Calculated properties

GGA-PBE predicts that ordered Si₀.₅Ge₀.₂₅Sn₀.₂₅ (#115) (+1.5% (001) biaxial strain) has a strain component in the direction normal to (001) of -1.159 %.
PBE+U gives Cs₂Cu₃MnO₄ (#72) a heat of formation of -1.05 eV/atom.
LAK gives La₂TiInO₆ (#123) (remark: doubtful: it includes the strain energy of another functional's geometry) a heat of formation of -3.04 eV/atom.
GGA-PBE predicts that cubic perovskite CaSnO₃ (#221) has an average volume per atom of 13.4 A^3/atom. Experimentally, CaSnO3 (Pm-3m) has a volume of 12.28 Å³/atom (diffraction).
PBE+rVV10L predicts that CuSnO₂ (#99) (remark: doubtful) has a density of states within about 0.2 eV of the Fermi energy of 0.395 states/eV per atom.
SevenNet-l3i5 (machine-learned potential) gives Sr₂ZrSnO₆ (#53) an average volume per atom of 14.1 A^3/atom.
GGA-PBEsol gives Nd₂CuO₄ (#139) (-1.5% (001) biaxial strain) a lattice constant a of 3.834 Å, a lattice constant c of 11.86 Å, a volumetric mass density of 7.927 g/cm³, a nearest-neighbor distance averaged over all atoms of 2.125 Å, a shortest Nd–neighbor distance in the first coordination shell of 2.282 Å and a longest Nd bond length in the first coordination shell of 2.580 Å. Measurements on unstrained Nd2CuO4 (Nd2CuO4 type (T'), I4/mmm) find a = 3.941, c = 12.163 Å. Measurements on unstrained Nd2CuO4 (tetragonal, I4/mmm) find a density of 7.3 g/cm³.
PBE+D3(BJ) predicts that MgCdGa (I-4m2) has a density of states within about 0.2 eV of the Fermi energy of 0.424 states/eV per atom and an average vF of 11.22 10⁵ m/s.